With r2SCAN meta-GGA, we obtain for cubic strontium zinc molybdenum oxide Sr2ZnMoO6 in Fm-3m, No. 225 (spin-unpolarized) an average volume per atom of 12.5 Å3/atom. When Sr2ZnMoO6 (I4/m) is measured, the volume is 12.46 Å³/atom (diffraction). Calculations on Mg3(BO3)(OH)2F in P21/m with HSE06 hybrid DFT yield a calculated energy gap of 5.86 eV.